We ran r²SCAN+rVV10 on rhombohedral Ta₂BP (R3̄m, #166) and found that its mean density of states in a window of roughly ±0.2 eV centred on EF is 0.354 states/eV per atom and its average band velocity magnitude at EF is 4.755 10⁵ m/s. When Sn substituting for In in rhombohedral InAlO₃ (R32, #155) (x_Sn = 12.5%) is calculated with DFT-LDA, the unit cell dimension a is 5.171 Å, the lattice constant c is 13.50 Å, the average distance from the dopant site to its 6 nearest neighbors is 2.121 Å and the relative change in mean atomic volume is 0.878 %. When the (110) facet of cubic EuS (Fm3̄m, #225) (6.1 Å thick film) is calculated with DFT (PBEsol), the net spin moment is 3.50 μB/atom. When orthorhombic Pb₄S₂TeSe (Fmm2, #42) is calculated with DFT (r2SCAN), the V/N is 30.2 Å³/atom. We ran HSE06@PBE on monoclinic GeSi₂O₆ (C2, #5) and found that its calculated width of the largest electronic gap close to EF is 6.686 eV and its calculated ε(lowest unoccupied) − ε(highest occupied) is 6.686 eV. When a neutral Na vacancy (site 2 of 2) in cubic Na₅C₃N₆ (Im3̄m, #229) (28-site supercell, all Δμ = 0 relative to the elemental phases) is calculated with DFT (PBE), the E_form is 3.26 eV. When the (100) facet of orthorhombic AuCuSn₈ (C222, #21) (13.3 Å thick film) is calculated with DFT (PBE), the surface formation energy is 0.51 J/m2. We ran DFT (PBE) on a film, in (111) orientation, of Fe₃Pt (thickness ~9 Å, Mn replacing the outermost Fe atoms) and found that its largest local spin magnetic moment μ_spin is 3.511 μB. When the (0001) facet of rhombohedral GeSb₂Se₂Te₂ (R3̄m, #166) (13.0 Å thick film) is calculated with DFT (PBE), the VBM depth below vacuum is 4.09 eV. When a neutral Ga vacancy (site 1 of 2) in Ga3AlAs4 (Amm2) (32-atom cell) is calculated with DFT (PBEsol), the average displacement of first-nearest-neighbor atoms away from the defect site is -0.258 Å and the largest atomic shift in the host crystal is 0.278 Å. When WMoO6 (Amm2) is calculated with rev-vdW-DF2, the calculated band gap Eg is 0.15 eV. When a neutral Cu interstitial defect in trigonal Se (P3₁21, #152) (27-site supercell, all Δμ = 0 relative to the elemental phases) is calculated with DFT (PBEsol), the E_form is 1.22 eV. When rhombohedral Cd₄S₂SeTe (R3m, #160) is calculated with DFT (PBEsol), the calculated ε(lowest unoccupied) − ε(highest occupied) is 0.000 eV. When the (0001) facet of alpha-quartz SiO₂ (5.5 Å thick film) is calculated with DFT (PBEsol) (remark: doubtful: it includes the strain energy of another functional's geometry), the surface formation energy is 2.27 J/m2. When SiO2 (quartz, P3121) is measured, the mean surface energy is 0.78 J/m² (powder). We ran revPBE+D3 on the (110) surface of zinc-blende CdTe (F-43m) (9.2 Å film) and found that its VBM depth below vacuum is 5.17 eV. Experiment gives it an ionisation energy of 5.78 eV ((110) face). When a neutral Ga antisite on the Se site in a sheet of Ga₂SeS (36-atom simulation cell) is calculated with DFT (PBE) (remark: doubtful), the work function φ is 5.11 eV. When a neutral Pt self-interstitial in orthorhombic Pt₄GeSi₃ (Pmc2₁, #26) (32-site supercell, all Δμ = 0 relative to the elemental phases) is calculated with DFT (PBEsol) (remark: doubtful: it includes the strain energy of another functional's geometry), the E_form is 1.15 eV. We ran r²SCAN+rVV10 on the (10-10) surface of wurtzite AlP (P63mc) (16.7 Å film) and found that its electron affinity is 3.80 eV. When a neutral Al antisite on the Ti site (site 3 of 3) in Ti₅Al₂C₃ MAX phase (40-atom simulation cell) is calculated with DFT-LDA, the average displacement of first-nearest-neighbor atoms away from the defect site is 0.030 Å and the largest atomic shift in the host crystal is 0.030 Å. When the (110) surface of TiHfCN (P4/mmm) (9.0 Å film) is calculated with DFT (PBE), the work function φ is 3.22 eV. We ran DFT (PBE) on W substituting for Nb in hexagonal VNbS₄ (P6̄m2, #187) (substituted fraction x = 1/4) and found that its mean density of states in a window of roughly ±0.4 eV centred on EF is 0.483 states/eV per atom, its near-EF spin polarization is -16.68 %, its M_tot per cell is 3.781 μB and its largest local spin magnetic moment μ_spin is 1.176 μB. When orthorhombic Hf₃Ta₂C₅ (Immm, #71) is calculated with DFT (PBEsol), the unit cell dimension a is 3.204 Å, the b-axis length is 4.547 Å and the lattice constant c is 16.08 Å. When a neutral Se vacancy (site 4 of 7) in trigonal Nb₂W₂SSe₇ (P3m1, #156) (48-atom simulation cell) is calculated with DFT (r2SCAN), the mean density of states in a window of roughly ±0.4 eV centred on EF is 0.309 states/eV per atom. When the (100) facet of tetragonal Zr₂Au (I4/mmm, #139) (5.0 Å thick film) is calculated with PET-OMAD-S (machine-learned potential), the surface formation energy is 1.88 J/m2. When monoclinic Cu₂SeO₅ (C2/m, #12) is calculated with revPBE+D3(BJ), the largest local spin magnetic moment μ_spin is 0.434 μB. We ran HSE06@PBE on monoclinic MoSSe (Cm, #8) and found that its calculated lowest direct band-gap energy E_dir is 2.059 eV. We ran DFT (PBEsol) on the (11-20) surface of NbSiC2 (R3m) (9.6 Å film) and found that its work function φ is 4.00 eV. When W substituting for Na in Na2Au (I4/mcm) (1 in 16) is calculated with DFT-LDA, the mean density of states in a window of roughly ±0.4 eV centred on EF is 0.379 states/eV per atom. When In substituting for Sn in SnSiGe2 (P3m1) (11.1% In) is calculated with DFT (PBE), the mean density of states in a window of roughly ±0.4 eV centred on EF is 0.124 states/eV per atom. When a sheet of AuBr (P42/ncm) (2 layers) is calculated with PBE+D3(BJ), the VBM depth below vacuum is 5.29 eV. When the (110) facet of c-BN (10.2 Å thick film) is calculated with DFT (PBEsol), the VBM depth below vacuum is 6.69 eV. When the (001) facet of monoclinic Co₂GeSi (P2₁, #4) (4.5 Å thick film) is calculated with DFT (PBE), the work function φ is 4.59 eV.